According to LDA, C15b ZrNi5 has an a-axis lattice constant of 6.539 angstrom. Measurements on it find a = 6.71 Å (powder X-ray diffraction).
At the r²SCAN0 level, zincospiroffite (Zn2Te3O8) shows an a-axis lattice constant of 12.645 angstrom, a unit-cell edge length b of 5.161 angstrom, a lattice parameter c of 11.793 angstrom and a ∠(a, c) of 99.61 °. In the lab, it shows a = 12.681, b = 5.2, c = 11.786 Å (single crystal, single-crystal X-ray diffraction, on the paper's own axes).